1. MgZr4N5 (space group #71), (001) plane strained biaxially by +1.5%: GGA-PBEsol average volume per atom 12 Å^3/atom
2. Zr3Se2Te4 (space group #164), (0001) plane strained biaxially by -1.5%: HSE06+D3(BJ) average volume per atom 26 Å^3/atom
3. USi3 (space group #221): r2SCAN-L average volume per atom 16 Å^3/atom [experiment: volume 16.44 Å³/atom (diffraction)]
4. Ba6MgAg (space group I4/mmm): PET-OMat-S (machine-learned potential) average volume per atom 51 Å^3/atom
5. Sc2Rh4Au2B (space group #139): r2SCAN+SOC average volume per atom 15 Å^3/atom
6. ZrSiSe4 (space group #141): HSE average volume per atom 25 Å^3/atom
7. HfZn3AlGa2 (space group #12), C2/m ordered phase, 33% dissimilar pairs: GGA-PBEsol average volume per atom 17 Å^3/atom
8. C20H8N2S4 (space group P21/c), at 0.5 GPa: HSE06+D3 average volume per atom 12 Å^3/atom [experiment: C20H8N2S4 (P21/c) at ambient pressure: volume 11.75 Å³/atom (173 K, diffraction)]